Task: estimate the r2SCAN result for CsLa3O5 in R3m.
Answer: formation energy -3.25 eV per atom

Task: estimate the G₀W₀@r2SCAN, before the exciton result for Ho₃GaS₆ in Cmc2₁, no. 36 (remark: 4f levels left out).
Answer: computed band gap by G0W0, before the exciton 3.60 eV

Q: What does r2SCAN give for LuTaOs₂ in Fm3̄m, no. 225 (non-spin-polarized)?
A: The volume is 16.9 Å³ per atom.

Task: estimate the r2SCAN result for InIr₃S₆ in R3, no. 146.
Answer: formation energy -0.52 eV per atom

Task: estimate the the Bethe-Salpeter equation (on r2SCAN's bands) result for CsBaCl₃ in Pnma, no. 62 (gap: HSE06).
Answer: binding energy of the lowest singlet exciton by the Bethe-Salpeter equation 1.269 eV, height of the first bright exciton above the lowest singlet 227 meV, total oscillator strength of the first bright exciton 0.39 per nm³, best-polarised oscillator strength of the first bright exciton 1.2 per nm³ and height of the lowest singlet exciton above the lowest triplet 83.9 meV

Q: What does r2SCAN+rVV10 give for Tl2HgTe2 in I-42d?
A: The density is 8.28 g/cm³ and the cohesive energy is 2.32 eV/atom.

Q: What does PBE give for PaUTiO6 in Pc?
A: The density is 8.95 g/cm³, the energy above competing phases is 31 meV/atom, the cohesive energy is 7.40 eV/atom and the states at Fermi level is 0.84 per eV per atom.

Q: What does r2SCAN+U give for NaSrFeRhO₆ in R3, no. 146?
A: The computed band gap is 0.40 eV.

Q: What does HSE06 give for P2TeO7 in P1?
A: The computed least direct gap is 5.49 eV.

Q: What does r2SCAN+U+rVV10 give for VI₃ in P6₃/mcm, no. 193?
A: The computed least direct gap is 0.60 eV.

Task: estimate the r2SCAN+rVV10 result for Ti₂N₂ClF in P2₁/m, no. 11.
Answer: shear modulus 37 GPa and Young's modulus 91 GPa

Task: estimate the PBE result for ZnBeS₂ in I4̄2d, no. 122.
Answer: magnetic moment 0.00 μB per atom

Task: estimate the r2SCAN+rVV10 result for CrCl in C2/m, no. 12.
Answer: largest atomic moment 3.34 μB and magnetisation 0.00 T

Q: What does r2SCAN give for U₂NiC₂ in I4/mmm, no. 139 (non-spin-polarized)?
A: The volume is 14.0 Å³ per atom.

Task: estimate the BEEF-vdW result for NaNi2As2 in I4/mmm.
Answer: magnetic moment 0.00 μB per atom

Task: estimate the r2SCAN result for Fe₆RhAs in I4/mmm, no. 139.
Answer: density 8.36 g/cm³, energy above competing phases 110 meV/atom, cohesive energy 4.58 eV/atom and states at Fermi level 0.43 per eV per atom

Q: What does r2SCAN+U give for GdTiSbO₆ in P312, no. 149?
A: The formation energy is -2.87 eV per atom.

Q: What does r2SCAN+rVV10 give for TlSbSe₂ in P4/mmm, no. 123?
A: The density is 7.90 g/cm³, the energy above competing phases is 284 meV/atom, the cohesive energy is 2.74 eV/atom and the states at Fermi level is 0.30 per eV per atom.

Q: What does r2SCAN give for Rb₂Ag₃Au₂ in R3̄m, no. 166?
A: The formation energy is -0.11 eV per atom.

Q: What does r2SCAN give for NaLi2Pt2Zn3 in R3m?
A: The shear modulus is 24 GPa and the Young's modulus is 65 GPa.

Task: estimate the r2SCAN+rVV10 result for KVMoO₆ in P1, no. 1.
Answer: bulk modulus 34 GPa

In the lab, Cd3P2 (tetragonal, P42/nmc) shows a band gap of 0.55 eV (low (cryogenic) temperature).
Task: estimate the r2SCAN+rVV10 result for Cd₃P₂ in Pn3̄m, no. 224.
Answer: computed band gap 0.00 eV

Task: estimate the PET-MAD corrected by r2SCAN result for WSbO₅F in Cc, no. 9 (temperature: 1200).
Answer: mean linear thermal expansion from 300 K to 1200 K in dynamics under a potential corrected by DFT 4.4 10⁻⁶/K, largest less least expansion among the cell's axes, from 300 K to 1200 K, in dynamics under a potential corrected by DFT 6.3 10⁻⁶/K and size of the mean linear thermal expansion from 300 to 1200 K 4.4 10⁻⁶/K

Q: What does LDA give for AlOF in Pmmn, no. 59 (compare: mixture)?
A: The volume in LDA is 9.56 Å³ per atom and the formation energy in LDA is -3.535 eV per atom.

In the lab, BaMg2Sb2 (P-3m1) shows a volume of 31.92 Å³/atom (diffraction).
Q: What does PBE give for BaMg₂Sb₂ in P3̄m1, no. 164?
A: The volume is 32.9 Å³ per atom.

Task: estimate the HSE06 result for Ca₃Sm₂Tc₃O₁₂ in P1̄, no. 2 (remark: 4f moments left out).
Answer: largest atomic moment 1.72 μB, magnetisation 0.14 T and lead of parallel spins over the best other order -68 meV per magnetic atom

Q: What does r2SCAN give for K2HfZr3O9 in R3m?
A: The density is 4.91 g/cm³, the energy above competing phases is 46 meV/atom and the cohesive energy is 6.70 eV/atom.

Task: estimate the r2SCAN+rVV10 result for MnHfO₄ in P2/c, no. 13.
Answer: volume 10.1 Å³ per atom

Q: What does PBE give for WCuB in Cmcm, no. 63?
A: The volume is 11.1 Å³ per atom.

Measurements on Cu2MgSnS4 (I-4) find a band gap of 1.55 eV (film, optical absorption).
Task: estimate the HSE06 result for Cu₂MgSnS₄ in I4̄, no. 82.
Answer: computed band gap 1.51 eV

Task: estimate the r2SCAN+rVV10 result for MgV₂Te₃ in Cmc2₁, no. 36.
Answer: volume 23.8 Å³ per atom

Task: estimate the r2SCAN+rVV10 result for RbMn₃CrO₈ in Cm, no. 8.
Answer: formation energy -2.22 eV per atom